Calculated properties

crystal  theory  result  experiment
rock-salt silicon carbide  DFT (PBEsol)  volume 8.2 Å³/atom  SiC (51-layer polytype, R3m): volume 10.34 Å³/atom (diffraction)
B2 W$_{0.5}$Mo$_{0.5}$  PBE+rVV10L  density of states within about 0.2 eV of the Fermi level 0.520 states/eV per atom  -